DFT results

Crystal, Space group, Case, Theory, Result, expt.
Cr3B4, Immm, -0.8% uniaxial strain along [001], r²SCAN, a 2.907 Å; b lattice parameter 2.932 Å; unit-cell parameter c 12.88 Å; mass per unit volume 6.029 g/cm³; average nearest-neighbor distance 1.913 Å; minimum first-shell distance around Cr 2.117 Å, "Cr3B4 (Immm): a = 2.952, b = 2.986, c = 13.02 Å (diffraction, on the paper's own axes); unstrained Cr3B4 (Immm): density 5.76 g/cm³ (theoretical density)"
Pr₂Co₃Ga₉, No. 63, -, PBE, a 12.91 Å; b lattice parameter 7.508 Å; unit-cell parameter c 9.641 Å, -
V₅Ge, No. 65, +0.75% biaxial strain in the (100) plane, r²SCAN, a 4.100 Å; b lattice parameter 12.41 Å; unit-cell parameter c 3.170 Å; mass per unit volume 6.739 g/cm³; average nearest-neighbor distance 2.570 Å; minimum first-shell distance around V 2.547 Å, -
Cu₄Zn₂SiGeS₄Te₄, No. 38, -, r²SCAN, a 7.889 Å; b lattice parameter 8.075 Å; unit-cell parameter c 11.23 Å; mass per unit volume 5.221 g/cm³; average nearest-neighbor distance 2.354 Å, -
Hf₂TiRu, No. 123, -, r²SCAN, a 3.224 Å; unit-cell parameter c 7.027 Å; mass per unit volume 11.51 g/cm³; average nearest-neighbor distance 2.833 Å; minimum first-shell distance around Hf 2.786 Å; maximum first-shell Hf–neighbour separation r_max 3.224 Å, -
C8H12S4, P-1, at 1.5 GPa, HSE06+D3, a 6.363 Å; b lattice parameter 6.391 Å; unit-cell parameter c 6.840 Å; mass per unit volume 1.616 g/cm³; average nearest-neighbor distance 1.247 Å; minimum first-shell distance around C 1.089 Å, -
C14H24N2NiO15P4, C2/c, at 1.5 GPa, r2SCAN+rVV10, a 18.50 Å; b lattice parameter 17.19 Å; unit-cell parameter c 6.969 Å; mass per unit volume 2.057 g/cm³; average nearest-neighbor distance 1.170 Å; minimum first-shell distance around N 1.330 Å, -
Sc₂ZrNiCu₂Al₃, No. 38, -, r²SCAN, a 3.558 Å; b lattice parameter 11.98 Å; unit-cell parameter c 6.859 Å; mass per unit volume 5.087 g/cm³; average nearest-neighbor distance 2.590 Å; minimum first-shell distance around Sc 2.737 Å, -
UFe₃B₂, No. 191, +4.5% biaxial strain in the (0001) plane, r²SCAN, a 5.299 Å; unit-cell parameter c 2.735 Å; mass per unit volume 10.67 g/cm³; average nearest-neighbor distance 2.166 Å; minimum first-shell distance around B 2.052 Å; maximum first-shell B–neighbour separation r_max 2.052 Å, "unstrained UFe3B2 (CeCo3B2 type, P6/mmm): a = 5.051, c = 2.997 Å"
Bi₂OS₂, No. 129, -1.5% biaxial strain in the (001) plane, HSE06+D3, a 3.871 Å; unit-cell parameter c 14.15 Å; mass per unit volume 7.803 g/cm³; average nearest-neighbor distance 2.478 Å; minimum first-shell distance around O 2.314 Å; maximum first-shell O–neighbour separation r_max 2.314 Å, "unstrained Bi2OS2 (P4/nmm): a = 3.961, c = 13.808 Å (powder XRD)"
CaZrNb2O8, I-4m2, -, HSE06, a 7.141 Å; unit-cell parameter c 6.486 Å; mass per unit volume 4.469 g/cm³; average nearest-neighbor distance 1.898 Å, -
In₇GaSe₄S₄, No. 156, +1.5% biaxial strain in the (0001) plane, r2SCAN+D3(BJ), a 3.966 Å; unit-cell parameter c 32.76 Å; mass per unit volume 4.904 g/cm³; average nearest-neighbor distance 2.576 Å; minimum first-shell distance around Ga 2.457 Å; maximum first-shell Ga–neighbour separation r_max 2.619 Å, -